Task: estimate the v2-sregTM result for MnFe3Co2 (space group No. 6).
Answer: N(E) within ~0.2 eV of E_F 0.851 states/eV per atom, near-E_F spin polarization 25.27 % and maximum spin magnetic moment on a single atom 2.521 μB

Task: estimate the r2SCAN meta-GGA result for AuPd4In (space group No. 65).
Answer: N(E) within ~0.2 eV of E_F 0.374 states/eV per atom, arithmetic mean of the Voigt and Reuss shear moduli 43.38 GPa, Young's modulus (Voigt–Reuss–Hill average) 119.5 GPa, ν (Hill average) 0.377, polycrystalline longitudinal sound velocity 4.157 km s⁻¹ and polycrystalline transverse sound velocity 1.848 km s⁻¹

Task: estimate the r2SCAN meta-GGA result for NaLaTi2O6 (space group No. 123) (+2% biaxial strain in the (100) plane).
Answer: atomic volume 12.0 Å³/atom

Q: What does LAK give for FrKNaSb (space group P-3m1)?
A: The electron effective mass m* is 0.14 m_e.

Q: What does DSH give for Li2TeCl6 (space group P-31m) (+4.5% uniaxial strain along [1-100], other dimensions held)?
A: The calculated E_g (direct) is 4.520 eV.

Task: estimate the EAM (force field) result for Co3PdNi4 (space group No. 25).
Answer: arithmetic mean of the Voigt and Reuss shear moduli 65.48 GPa, Young's modulus (Voigt–Reuss–Hill average) 174.2 GPa, ν (Hill average) 0.330, polycrystalline longitudinal sound velocity 5.272 km s⁻¹, polycrystalline transverse sound velocity 2.655 km s⁻¹ and θ_D^el 391.9 K

Task: estimate the GW (G0W0@r²SCAN) result for Sr2Cu2ZrSe5 (space group No. 12) (remark: doubtful).
Answer: calculated E_g (direct) 0.738 eV

As measured, YN (Fm-3m) has a volume of 14.50 Å³/atom (diffraction).
Task: estimate the DFT-LDA result for rock-salt YN.
Answer: atomic volume 14.0 Å³/atom

Q: What does HSE06+BSE give for Al2Ti2O7 (space group No. 15) (+2.25% uniaxial strain along [001])?
A: The lowest direct exciton binding energy is 1.515 eV, the lowest bright exciton energy is 4.032 eV and the refractive index n at 589 nm with electron-hole interaction is 1.996.

Q: What does GGA-PBEsol give for SrPdFeBi2 (space group F222)?
A: The ΔE_f is -0.25 eV per atom.

Task: estimate the HSEsol result for Cu2ZnGaTe4 (space group No. 82) (+1% uniaxial strain along [100]).
Answer: calculated VBM–CBM gap 0.00 eV

Q: What does PET-OMat-S+D3(BJ) (machine-learned potential) give for Al3Se2S (space group No. 156)?
A: The arithmetic mean of the Voigt and Reuss shear moduli is 18.55 GPa, the Young's modulus (Voigt–Reuss–Hill average) is 46.29 GPa, the elastic stiffness coefficient c11 is 96.48 GPa, the elastic stiffness coefficient c12 is 27.99 GPa, the elastic stiffness coefficient c13 is 9.47 GPa and the elastic stiffness coefficient c33 is 32.85 GPa.